Computed values

- monoclinic SrCaBi₃ (space group C2/c, No. 15): MACE-MPA-0 (machine-learned potential) mean atomic volume 35.4 Å³ per atom
- tetragonal Au₄Ag₃ (space group I4/mmm, No. 139): DFT (PBEsol) formation energy per atom -0.03 eV per atom
- cubic Al₄Sb₃As (space group P-43m, No. 215): revTPSS effective mass of electrons 0.18 m0
- tetragonal Pd₂NiSn (space group P4/mmm, No. 123): DFT (PBEsol) density of states within about 0.2 eV of the Fermi energy 0.470 states/eV per atom, Fermi velocity averaged over the Fermi surface 1.778 10⁵ m/s, Voigt–Reuss–Hill shear modulus 73.00 GPa, modulus of elasticity (Hill average) 193.0 GPa, C11 250.1 GPa, C12 148.8 GPa
- trigonal CsScCdF₆ (space group P312, No. 149): HSE06 hybrid DFT (remark: doubtful: two programs disagree under PBEsol) cell length c 6.335 angstrom
- tetragonal Mn₄AlC (space group I422, No. 97): MS-B86bl density of states within about 0.2 eV of the Fermi energy 0.880 states/eV per atom
- tetragonal Ti₄CuAg (space group P4/mmm, No. 123): DFT (PBEsol) mean atomic volume 15.7 Å³ per atom
- rhombohedral YAuSe₂ (space group R-3m, No. 166): DFT (PBEsol) (remark: without LO-TO splitting) highest-frequency Γ mode without LO–TO splitting 259 1/cm
- orthorhombic CsLuScF₇ (space group Amm2, No. 38): TASK (remark: doubtful) effective mass of electrons 4.86 m0
- Mg2VO4 (space group C2/m): HSE12 net magnetization 0.14 μB/atom
- cubic Mg₃CdS₄ (space group P-43m, No. 215), uniaxially strained by -2.25% along [001], zero transverse strain: PET-OMAD-S (machine-learned potential) ΔE vs. the undeformed cell 2.564 meV atom⁻¹, stress along the uniaxial loading direction (positive for tension) -1.591 GPa
- MgTaPt2 (space group P4/mmm): r2SCAN meta-GGA C13 134.4 GPa, C33 244.6 GPa, C44 120.2 GPa, ν_VRH 0.279, longitudinal wave velocity of the polycrystalline aggregate 4.425 km s⁻¹, polycrystalline shear wave velocity 2.450 km s⁻¹
- La4Cu3Zn (space group P4/mmm), at 8 GPa: HSE06 hybrid DFT density of states within about 0.2 eV of the Fermi energy 0.807 states/eV per atom
- orthorhombic TaVPt₆ (space group Cmmm, No. 65), +0.8% isotropic strain within the (001) plane: r2SCAN meta-GGA net magnetization 0.16 μB/atom
- cubic perovskite strontium metasilicate, -1.6% uniaxial deformation along [110]: r2SCAN meta-GGA mean atomic volume 9.7 Å³ per atom [experimental value: unstrained SrSiO3 (C2/c): volume 14.92 Å³/atom (293 K, diffraction)]
- tetragonal Ta₂W₂Re (space group I4mm, No. 107): HSE06 hybrid DFT formation energy per atom -0.25 eV per atom
- SnMoS3Te (space group P3m1): HSE06+D3(BJ) bulk modulus B 44 GPa
- KBiS2 (space group R3m): PBEsol+D3(BJ) calculated bandgap energy 1.32 eV [experimental value: KBiS2 (R-3m): band gap 1.55 eV (powder, diffuse reflectance)]
- monoclinic InGa₂Te₂Se (space group Cm, No. 8), -1.5% isotropic strain within the (001) plane: HISS+SOC calculated bandgap energy 1.84 eV
- cubic Y₃FeSb (space group Pm-3m, No. 221): DFT-LDA lowest zone-centre optic mode frequency (negative when imaginary) 69.93 1/cm
- rhombohedral Sr₂IrNi (space group R3m, No. 160): r2SCAN+rVV10 mean atomic volume 30.0 Å³ per atom
- orthorhombic GeO₂ (germanium(IV) oxide) (space group Ima2, No. 46), -2% uniaxial deformation along [100]: r2SCAN meta-GGA lowest zone-centre optic mode frequency (negative when imaginary) 72.62 1/cm, mean electronic dielectric constant ε_∞ 2.289, isotropically averaged refractive index n(λ → ∞) 1.513 [experimental value: unstrained GeO2 (P42/mnm): electronic permittivity 4.4 (along c); unstrained GeO2 (amorphous): refractive index 1.607 (at 589 nm)]
- rhombohedral RbK₂Cu₃As₂ (space group R-3m, No. 166): DFT-LDA C33 57.59 GPa, C44 20.63 GPa, ν_VRH 0.284, longitudinal wave velocity of the polycrystalline aggregate 3.453 km s⁻¹, polycrystalline shear wave velocity 1.895 km s⁻¹, elastic Debye temperature θ_D 221.8 K
- PdZn2 (space group P-3m1): HSE06 hybrid DFT lowest zone-centre optic mode frequency (negative when imaginary) 93.48 1/cm